Crystal  Space group  System  Theory  Remark  Result  experiment
orthorhombic Ga$_{3}$PAsSb  C222  -  r2SCAN meta-GGA  -  mean electron effective mass 0.06 electron masses  -
cubic Ba$_{4}$N$_{3}$F  Pm$\bar{3}$m  -  r2SCAN meta-GGA  -  formation energy -0.99 eV per atom  -
monoclinic InGa$_{3}$As$_{2}$Sb$_{2}$  Pm  -  LMBJ  -  hole mass (harmonic mean over directions) 0.132 m_e  -
rhombohedral In$_{3}$Al$_{2}$As$_{3}$Sb$_{2}$  R3m  (10$\bar{1}$0)-plane biaxial strain: -1.5%  MACE-MPA-0 (machine-learned potential)  without LO-TO splitting  highest zone-center phonon frequency 332 cm⁻¹  -
rhombohedral MgZn$_{4}$Se$_{2}$Te$_{3}$  R3m  -  HSE06 hybrid DFT  -  formation energy -0.80 eV per atom  -
tetragonal Ti$_{4}$PtLi  P4/mmm  -2.4% biaxial strain in (110), no Poisson relaxation  SCAN+rVV10  -  computed band gap 0.00 eV  -
Mg3HgSSe3  Amm2  -  DD-PBE0  -  computed band gap 2.51 eV  -
BaSeI  Immm  -  DFT (PBEsol)  -  bulk modulus 20 GPa  -
WFe4  I4/mmm  -  TM  -  volume 12.1 Å³ per atom  -
hexagonal NaBeAs  P$\bar{6}$m2  -  DFT (PBEsol)  doubtful  mean electronic relative permittivity 7.747; long-wavelength refractive index (mean over directions) 2.783  -
orthorhombic ordered AlAs$_{0.25}$Sb$_{0.75}$  Pmm2  constrained to the Ga$_{4}$AsSb$_{3}$ lattice  HSE06 hybrid DFT  -  computed smallest direct gap 1.483 eV  -
rhombohedral MgCd$_{4}$Se$_{2}$Te$_{3}$  R3m  under 6 GPa  r2SCAN+rVV10  -  computed band gap 0.94 eV  -
Sc3Rh2Ag  P4/mmm  -  vdW-DF2  doubtful  density of states within about 0.2 eV of the Fermi level 0.615 states/eV per atom  -
rhombohedral In$_{3}$Sn$_{2}$PbSb$_{3}$  R3  -  MACE-MPA-0 (machine-learned potential)  -  shear modulus (Hill average) 11.50 GPa; Young's modulus (Hill average) 30.39 GPa; highest zone-centre vibration of the computed cell 110.8 cm⁻¹; energy of mixing from InSnSb and InPbSb in the P3m1 structure 4.291 meV/atom; Poisson's ratio (Hill average) 0.321; longitudinal speed of sound in a polycrystal 2.512 km/s  -
tetragonal Na$_{2}$HgSiS$_{4}$  I$\bar{4}$2m  under uniaxial strain of -4.5% in the [110] direction  HSE06 hybrid DFT  -  volume 23.8 Å³ per atom  -
orthorhombic AgInSn$_{2}$  Pmm2  -  HSE06 hybrid DFT  doubtful: it relaxed to a cell whose proportions differ from the given one's by over 8%  lowest optical phonon at the zone centre (negative if imaginary) 39.82 cm⁻¹  -
rhombohedral PtTe  R3m  -  DFT (PBEsol)  -  lowest optical phonon at the zone centre (negative if imaginary) 77.30 cm⁻¹  -
rhombohedral KIrF$_{6}$  R$\bar{3}$m  -  WC  -  largest spin moment on one atom 1.240 μB  -
rhombohedral Pb$_{5}$Mg$_{2}$S$_{5}$Se$_{2}$  R3m  -  HSE06 hybrid DFT  -  formation energy -0.79 eV per atom  -
monoclinic V$_{3}$S$_{2}$Se$_{3}$Te  Cm  -  HSE06+D3(BJ)  -  net magnetic moment 0.33 μB per atom  -
trigonal Li$_{3}$Hf$_{2}$ZrSe$_{6}$  P$\bar{3}$1m  -  HSE06 hybrid DFT  -  bulk modulus 57 GPa  -
tetragonal Mg$_{4}$RhCu$_{3}$  P4/mmm  -  HSE06 hybrid DFT  -  density of states within about 0.2 eV of the Fermi level 0.369 states/eV per atom  -
trigonal CsKSeS  P3m1  -  rMS-RPBEl  -  mean electron effective mass 0.51 electron masses  -
tetragonal Cs$_{2}$SnF$_{3}$Br  I4mm  -  r2SCAN meta-GGA  doubtful  lowest optical phonon at the zone centre (negative if imaginary) -85.16 cm⁻¹  -
orthorhombic PtNiCu$_{2}$Al$_{4}$  Pmmm  -  DFT (PBEsol)  -  resistivity at 300 K 10.2 μΩ cm  -
Pd5AuCu2  I4/mmm  -  rMS-RPBEl  doubtful: it includes the strain energy of another functional's geometry  formation energy -0.07 eV per atom  -
hexagonal PtB  P6$_{3}$/mmc  -  rev-vdW-DF2  -  volume 11.1 Å³ per atom  volume 9.91 Å³/atom (diffraction)
rhombohedral SrBi$_{2}$ZrO$_{6}$  R3  under 4 GPa  HSE12s  -  computed smallest direct gap 4.318 eV  -
tetragonal Ir$_{2}$CuAl  P4mm  -  BLYP  -  volume 14.3 Å³ per atom  -
triclinic InB$_{3}$AsPSb$_{2}$  P1  -  HSE06 hybrid DFT  -  mean electron effective mass 0.25 electron masses  -
monoclinic Na$_{2}$HOCl  P2$_{1}$/m  -  HSE06 hybrid DFT  -  computed band gap 5.65 eV  -
trigonal InGa$_{4}$AlAs$_{6}$  P3m1  -  PET-MAD-S 1.6 (machine-learned potential)  -  formation energy -0.43 eV per atom  -